Calculated properties

CuC2N3 (space group Cmcm), Ge substituting for N (next to 1 C), 1 in 24 by HSE06+D3(BJ) => computed largest spacing between adjacent energy levels near the Fermi level 1.354 eV, computed HOMO-LUMO gap 1.354 eV, total spin moment ms of the cell 1 μB, maximum local spin moment 0.089 μB
ordered SnS0.5Se1.5 (space group Pmn21), Se_{S}× defect, 24-atom cell by vdW-DF => computed largest spacing between adjacent energy levels near the Fermi level 0.691 eV, computed HOMO-LUMO gap 0.691 eV
Cd7SSe2Te4 (space group Cm) by HLE17 => computed largest spacing between adjacent energy levels near the Fermi level 1.190 eV, computed HOMO-LUMO gap 1.190 eV
SnSr2O4 (space group Cmce), Pb_{Sr} defect, 1 in 8 by M06-SX => computed largest spacing between adjacent energy levels near the Fermi level 4.533 eV, computed HOMO-LUMO gap 4.533 eV [experiment: undoped SnSr2O4 (Cmce): optical gap = 4.6 eV (roughly, at an unstated temperature, by optical absorption)]
low-temperature monoclinic BiPO4 by TASK => computed largest spacing between adjacent energy levels near the Fermi level 5.469 eV, computed HOMO-LUMO gap 5.469 eV [experiment: band gap = 3.92 eV (powder, diffuse reflectance)]
YVO4 (space group I41/amd), Cr substituting for Y, 1 in 8 by HSE06 => computed largest spacing between adjacent energy levels near the Fermi level 4.215 eV, computed HOMO-LUMO gap 4.215 eV, total spin moment ms of the cell 3 μB, maximum local spin moment 2.651 μB [experiment: undoped YVO4 (I41/amd): band gap = 3.78 eV (optical absorption)]
zinc blende BeS, Rh_{Be} defect, 1 in 27 by SCAN+rVV10 => computed largest spacing between adjacent energy levels near the Fermi level 1.232 eV, computed HOMO-LUMO gap 0.838 eV [experiment: undoped BeS (F-43m): band gap = 5.5 eV]
chalcopyrite ZnGeP2 (space group I-42d), Sn_{Ge} defect, 1 in 16 by HSE06 => computed largest spacing between adjacent energy levels near the Fermi level 1.887 eV, computed HOMO-LUMO gap 1.887 eV [experiment: undoped ZnGeP2 (chalcopyrite, I-42d): band gap = 2.2 eV (298 K)]
CdCsBr3 (space group P63/mmc) by PBE0-1/3 => computed largest spacing between adjacent energy levels near the Fermi level 5.515 eV, computed HOMO-LUMO gap 5.515 eV [experiment: optical gap = 4.1 eV (experimental value quoted from earlier work)]
B5N3P2 (space group R3m), P_{N}× defect (site 1 of 3), 40-atom cell by HSE12 => computed largest spacing between adjacent energy levels near the Fermi level 1.056 eV, computed HOMO-LUMO gap 1.056 eV
delafossite InCuO2 (space group R-3m), Re_{In} defect, 1 in 7 by HSE06 (remark: doubtful: the moment doesn't fit the electron count, so bands are partly filled on this k-mesh) => computed largest spacing between adjacent energy levels near the Fermi level 1.222 eV, computed HOMO-LUMO gap 0.000 eV, total spin moment ms of the cell 2.25 μB, maximum local spin moment 2.487 μB
Sr2H2BrI (space group P4mm) by r2SCAN => computed largest spacing between adjacent energy levels near the Fermi level 4.017 eV, computed HOMO-LUMO gap 4.017 eV